Simulation summary

Compound & Symmetry & Case & Method & Remark & Volume per atom [A^3/atom] & experiment \\
\hline
rhombohedral Au8SeF6 & R-3 & - & PBEsol & - & 15.5 & - \\
rhombohedral MnS2 & R-3m & +2.4% (0001) biaxial strain & rVV10 & - & 20.4 & unstrained MnS2 (Pa-3): volume 18.76 Å³/atom (diffraction) \\
trigonal B4P3Sb & P3m1 & [1-100] axis strained uniaxially by -0.5% & GFN1-xTB (tight binding) & - & 13.0 & - \\
Pt2Mo-type MoNi2 & Immm & - & r²SCAN+rVV10 & - & 11.9 & - \\
tetragonal Lu3Si2N3O4 & I-4m2 & - & PBEsol & - & 10.1 & - \\
MgYRhCu & F-43m & - & LAK & - & 18.8 & - \\
Mg2Hg2SSeTe2 & Cmm2 & - & LDA & - & 28.7 & - \\
trigonal Ta2TiSi2C5 & P3m1 & - & PBEsol & - & 12.2 & - \\
BaSrCuGa & R3m & - & LDA & - & 32.4 & - \\
NbMoVCrC2 & P4mm & - & SevenNet-0 (machine-learned potential) & - & 11.4 & - \\
triclinic Cs3RbPd2Te3Se & P1 & - & vdW-DF3-opt2 & - & 35.6 & - \\
tetragonal LaHfRh2 & P4/mmm & - & vdW-DF-cx & - & 19.4 & - \\
Mg2NbIn & P4/mmm & - & PBEsol & - & 19.2 & - \\
SrScSb & I4/mmm & - & MACE-MPA-0 (machine-learned potential) & - & 30.2 & - \\
tetragonal ordered In0.25Al0.75As & I-42m & - & LDA & - & 23.4 & - \\
tetragonal MgAl2S4 & P-42m & - & PBEsol & - & 21.4 & MgAl2S4 (Pnma): volume 19.10 Å³/atom (diffraction) \\
orthorhombic MgZn2Te3 & Imm2 & - & PBEsol & - & 29.7 & - \\
trigonal CsYHgBr6 & P312 & at p = 3 GPa & PBEsol & - & 33.1 & - \\
trigonal WSSe & P-3m1 & -2.4% (0001) biaxial strain & PET-OMat-S+D3(BJ) (machine-learned potential) & - & 18.1 & - \\
tetragonal Zr2TiCu & P4/mmm & +2% (100) biaxial strain & SevenNet-0 (machine-learned potential) & - & 19.3 & - \\
tetragonal Na2CuPS4 & I-4 & - & LDA & doubtful: it relaxed to a cell whose proportions differ from the given one's by over 8% & 19.5 & - \\
orthorhombic AgCu5 & Cmmm & - & PET-OMat-S (machine-learned potential) & - & 12.8 & - \\
orthorhombic RhB2 & Pmmn & - & rSCAN & - & 9.2 & - \\
monoclinic Cs2Zn2AsP & C2/m & - & LDA & - & 27.7 & - \\